Experiment gives IrSi (Pnma) a density of 13.1 g/cm³. Within r²SCAN, IrSi (space group P21/c) is found to have a density of 13.26 g/cm³, a mean distance to the nearest neighbour of 2.395 Å, a lattice constant a of 4.604 Å, a lattice constant b of 4.537 Å, a lattice constant c of 5.762 Å and a β of the conventional cell of 113.5 °.
Al7NP6 (space group I-4m2) (on the lattice of Ga7NP6) was studied in PBEsol, where its calculated band gap equals 1.32 eV.
Na2SiP2 (space group Ibam) was studied in PBEsol, where its volume equals 21.6 Å³/atom.
Experiment gives CdTe (F-43m) a formation enthalpy of -92 kJ/mol (298 K). CdTe (space group R3m) was studied in HSE06 (remark: doubtful: it includes the strain energy of another functional's geometry), where its formation energy equals -0.60 eV/atom.
NbNiSi (space group P-62m) was studied in PBEsol, where its formation energy equals -0.71 eV/atom.
When CdZn3Se4 (alloy, F-43m) is measured, the band gap is 2.46 eV (film, 15 K, photoluminescence). Within DD-r²SCANH, CdZn3Se4 (space group P-4m2) (-0.75% biaxial strain in the (110) plane) is found to have a calculated smallest direct gap of 2.365 eV.
Cd2HgSeTeS (space group C2) was studied in r²SCAN+D3(BJ), where its electron effective mass equals 0.06 m_e.
RbScC2S5O (space group P1) was studied in PBEsol, where its static dielectric constant equals 11.2.